NiNa2Mn2O6 (space group R3)
functional: B1WC
net magnetic moment μ: 0.18 Bohr magnetons per atom

Sc2TaCo (space group Imm2), +2% biaxial strain in the (010) plane
functional: HSEsol
electronic DOS in a window of about ±0.2 eV centered on the Fermi energy: 0.453 states/eV per atom
mean Fermi velocity ⟨vF⟩: 4.617 10⁵ m/s
total energy per atom referenced to zero strain: 11.77 meV/atom
mean in-plane stress (negative in compression): 5.111 GPa

Sc2Fe9Ga (space group P4/mmm)
functional: DFT (PBEsol)
net magnetic moment μ: 1.65 Bohr magnetons per atom

LiP3O8 (space group C2/m)
functional: TPSS
mh* (harmonic average over directions): 1.950 mₑ

V2Cu (space group P-3m1)
functional: optB86b-vdW
calculated energy gap: 0.00 eV

Sc2MnTeO8 (space group Cmmm), spins alternating (001) planes
functional: DFT (PBEsol)
volume: 11.2 A^3/atom

wolframite-type NiMoO4, -2% biaxial strain in the (001) plane
functional: hybrid DFT (HSE06)
calculated energy gap: 2.88 eV
experiment: unstrained NiMoO4 (P2/c): band gap 1.7 eV (polycrystal, 295 K, optical reflectance edge)

Ti4VIn3 (space group I4/mmm)
functional: r²SCAN+SOC
volume: 17.9 A^3/atom

Rb2VBr5 (space group I4mm), -0.8% uniaxial strain along [001]
functional: DFT (PBEsol)
volume: 34.9 A^3/atom

KTlBa2Br6 (space group R3)
functional: PET-OMAD-S (machine-learned potential)
remark: without LO-TO splitting
ω_max(Γ): 129 cm-1

WTi4 (space group C2/m)
functional: DFT (PBEsol)
heat of formation: 0.01 eV/atom

Ni4Rh5Cu (space group P4/mmm)
functional: DFT (PBEsol)
volume: 12.1 A^3/atom